Calculations on cubic perovskite YAlO3 with r²SCAN yield a hole effective mass (harmonic mean over directions) of 0.756 m0.
Calculations on 2H-WS2 with rVV10 yield an atomic volume of 18.6 A^3/atom. Experimentally, it has a volume of 17.68 Å³/atom (diffraction).
With PBE, we obtain for sudburyite (PdSb) ((10-10) plane strained biaxially by +4.5%) a unit cell dimension c of 5.947 angstrom, a crystal density of 8.697 g cm⁻³, a nearest-neighbor distance averaged over all atoms of 2.779 angstrom, a shortest Sb nearest-neighbour distance of 2.779 angstrom, a maximum first-shell Sb–neighbour separation r_max of 2.823 angstrom and a lattice strain Δd/d0 of the (10-10) planes of -5.414 %. Experiment gives unstrained PdSb (NiAs type, P63/mmc) a = 4.078, c = 5.593 Å (298 K). Experiment gives unstrained PdSb (sudburyite, P63/mmc) a density of 9.37 g/cm³ (directly measured).
With r²SCAN, we obtain for ordered In0.8Ga0.2As0.2Sb0.8 (#166) (P = 0.5 GPa) an a-axis lattice constant of 4.159 angstrom, a unit cell dimension c of 52.14 angstrom, a crystal density of 6.959 g cm⁻³, a nearest-neighbor distance averaged over all atoms of 2.913 angstrom, a shortest Ga nearest-neighbour distance of 2.871 angstrom and a maximum first-shell Ga–neighbour separation r_max of 2.871 angstrom.
With PBE+U, we obtain for Mn2ZrTiO6 (R3) a highest spin moment of any atom of 4.498 μ_B.
With GFN1-xTB (tight binding), we obtain for Pb4SnSe5 (#139) an atomic volume of 25.2 A^3/atom.
Calculations on IrCo2 (Immm) with PBE yield an atomic volume of 12.0 A^3/atom.
Calculations on LaYPt4Si4 (#65) (+1% uniaxial deformation along [100], cell otherwise fixed) with PBEsol yield a D(E) averaged from about 0.2 eV below to about 0.2 eV above EF of 0.356 states/eV per atom, an E_strain of 0.860 meV/atom and an applied uniaxial stress (σ > 0 for tension) of 1.788 GPa.